DFT results

HSE06 run on cubic LiNbO3 finished: computed smallest direct gap = 3.658 eV [measured: LiNbO3 (R3c): smallest direct gap 3.9 eV (single crystal, 298 K, direct transition)]
GW (G0W0@PBE) run on quartz (SiO2) (space group P3_121, No. 152), (0001) biaxial strain, ε = +2.25% finished: computed smallest direct gap = 9.122 eV [measured: unstrained SiO2 (P42/mnm): optical gap 8.75 eV (single crystal, 290 K, optical absorption threshold)]